DFT results

Calculations on Nb3In (Cmcm) with DFT-PBEsol yield a density of states within about 0.2 eV of the Fermi level of 0.704 states/eV per atom and an energy relative to the P4/mmm structure of 16.89 meV/atom.
With WC, we obtain for Y2BiSbTe6 (Pm) a computed smallest direct gap of 0.565 eV.
With DFT-PBEsol, we obtain for Cu2InGaTe4 (I-4) (+0.75% biaxial strain in the (110) plane) (remark: doubtful: the gap is so narrow that the bands may be crossed or inverted) a computed band gap of 0.1 eV. Experimentally, Cu2InGaTe4 (alloy, I-42d) has a band gap of 1.27 eV (film, optical absorption).
Calculations on V2Mo3 (R-3m) with DFT-PBEsol yield a density of states within about 0.2 eV of the Fermi level of 0.609 states/eV per atom, a shear modulus (Hill average) of 95.00 GPa, a Young's modulus (Hill average) of 252.7 GPa, an elastic constant C11 of 369.0 GPa, an elastic constant C12 of 175.7 GPa and an elastic constant C13 of 201.5 GPa.